Calculated properties

Q: What does r2SCAN+U+rVV10 give for CrSn2O6 in Pca21?
A: The volume is 10.9 Å3/atom.

Q: What does r2SCAN+rVV10 give for GeTa2O7 in C2?
A: The volume is 12.4 Å3/atom.

Task: estimate the r2SCAN result for RuNpMgO6 in Pmmm.
Answer: volume 14.9 Å3/atom

Task: estimate the r2SCAN+rVV10 result for CuAl2SiTe6 in R-3m.
Answer: volume 25.9 Å3/atom

Q: What does HSE06 give for CuK2O2 in Immm?
A: The volume is 15.5 Å3/atom.

Q: What does r2SCAN+U+rVV10 give for Sc2NiSbO6 in P-1?
A: The volume is 12.4 Å3/atom.

Task: estimate the r2SCAN result for Sn2CrHf in Pmma (no spin).
Answer: volume 22.1 Å3/atom

Q: What does r2SCAN give for Zn2Fe5V3 in R3m?
A: The volume is 12.7 Å3/atom.

Q: What does r2SCAN give for Sr2RuIO6 in R-3?
A: The volume is 16.3 Å3/atom.

Task: estimate the HSE06 result for Tc3La2O9 in P-3c1.
Answer: volume 12.8 Å3/atom

Q: What does r2SCAN give for SrV3In5 in P-1?
A: The volume is 24.0 Å3/atom.

Q: What does r2SCAN give for MoInO3 in Cm?
A: The volume is 15.3 Å3/atom.

Q: What does r2SCAN give for ReFe3O8 in P1?
A: The volume is 18.8 Å3/atom.

Measurements on Mn2O3 (Ia-3) find a volume of 10.48 Å³/atom (diffraction).
Q: What does r2SCAN+U give for Mn2O3 in Pa-3?
A: The volume is 10.6 Å3/atom.

Q: What does r2SCAN give for Co6TaTi in Fm-3m?
A: The volume is 11.7 Å3/atom.

Task: estimate the r2SCAN result for PdRhAs in P4/nmm.
Answer: volume 15.5 Å3/atom